Calculated properties

Pt3LiPd (space group P2/m) by GGA-PBEsol → cell volume per atom 14.3 Å^3/atom
IrNiGeSi (space group Pmm2), (110) surface, 9.1 Å slab by MACE-MPA-0 (machine-learned potential) → γ_surf 0.80 J m⁻²
Cu2ZnPbS4 (space group I-4), (100) surface, 13.9 Å slab by r²SCAN → work function Φ 5.59 eV
W3GeSi5 (space group Imm2), (010) surface, 4.9 Å slab by PET-MAD-S 1.6 (machine-learned potential) → γ_surf 2.84 J m⁻²
ScAlO3 (space group R3c), neutral Al-site vacancy (V_Al), 40-atom simulation cell by GGA-PBE → net spin magnetisation per cell 3 μ_B, max. atomic spin moment ms 0.450 μ_B
Mg5S3Se2 (space group Cm), (010) surface, 8.2 Å slab by PET-MAD-S 1.6 (machine-learned potential) → γ_surf 0.61 J m⁻²
CuCo2S4 (space group I4_1/amd), substitutional Ga on the Cu site (Ga_Cu), site fraction 1/4 by GGA-PBEsol → mean density of states in a window of roughly ±0.4 eV centred on EF 0.339 states/eV per atom
GaBP2 (space group R3m), (11-20) surface, 5.2 Å slab by MACE-MPA-0+D3(BJ) (machine-learned potential) → γ_surf 0.84 J m⁻²
A15 Nb3Si (space group Pm-3n) by LDA → cell volume per atom 15.9 Å^3/atom; vs experiment: Nb3Si (Pm-3m): volume = 18.79 Å³/atom (diffraction)
fluorite-type PtAl2 (space group Fm-3m) by r²SCAN → mean density of states in a window of roughly ±0.2 eV centred on EF 0.379 states/eV per atom, mean carrier speed at the Fermi energy 10.32 10⁵ m/s
In3PAsSb (space group P3m1), neutral P-on-As antisite, 24-atom cell by GGA-PBEsol → mean outward displacement of first-shell atoms from the defect site -0.059 Å, largest host-atom relaxation distance 0.086 Å
SnGe (space group F-43m), (110) surface, 8.6 Å film, hydrogen-capped by LDA → VBM depth below vacuum 4.62 eV
GeCr2SiTe6 (space group R3), two-dimensional (2D) nanosheet, 1L by rVV10 → nearest-neighbor distance averaged over all atoms 2.594 Å, distance between the outermost atomic planes 3.495 Å, a 6.906 Å
TiRuNiAl (space group P4mm) by GGA-PBEsol (remark: without LO-TO splitting) → highest-frequency Γ mode without LO–TO splitting 411 cm-1
Cs5AgSe2S (space group Cm) by GGA-PBE → cell volume per atom 46.0 Å^3/atom
SiC (space group C2), neutral Si-site vacancy (V_Si) (site 2 of 3), 30-atom supercell, C-rich conditions by GGA-PBEsol → energy of formation 0.28 eV
FeNi3S4, two-dimensional (2D) nanosheet by LDA → calculated VBM–CBM gap 0.00 eV
Pd (space group Fm-3m), Co substituting for Pd, 1 in 27 by PET-OMat-S (machine-learned potential) → substitutional energy 0.04 eV
PdAs2 (space group Pa-3), (001) surface, 6.0 Å film by LDA → VBM depth below vacuum 5.13 eV
BaSr2CdFe2O6 (space group Cm) by vdW-DF-cx → mean density of states in a window of roughly ±0.4 eV centred on EF 0.354 states/eV per atom, spin polarisation in the vicinity of the Fermi level -52.25 %, max. atomic spin moment ms 2.778 μ_B, mixing energy relative to Sr3CdFe2O6 and Ba3CdFe2O6 in the C2/m structure 5.560 meV/atom
Fe (space group I4/mmm), neutral C interstitial, 32-atom cell, from the pure elements by GGA-PBE → energy of formation 0.28 eV
Pd5In3 (space group Pbam), Al substituting for In (next to 4 In and 8 Pd), 8.33% Al by GGA-PBE → a 5.684 Å, b lattice parameter 11.22 Å, cell length c 4.283 Å, average distance from the dopant site to its 12 nearest neighbors 2.853 Å, ΔV_atom/V_atom -1.198 %
TaNbW2S8 (space group Cmm2) by GGA-PBEsol → mean density of states in a window of roughly ±0.4 eV centred on EF 0.442 states/eV per atom
Ge6TeSe5 (space group Cm) by GGA-PBE → calculated widest DOS gap near the Fermi level EF 0.333 eV, calculated E_gap (HOMO-LUMO) 0.333 eV